How well do first-principles methods describe Pr2MoC2 (P42/mnm)?

### Volume
| source | value | notes |
|---|---|---|
| DFT (r2SCAN) | 17.99 Å³/atom | calculated |
| measured | 17.44 Å³/atom | diffraction |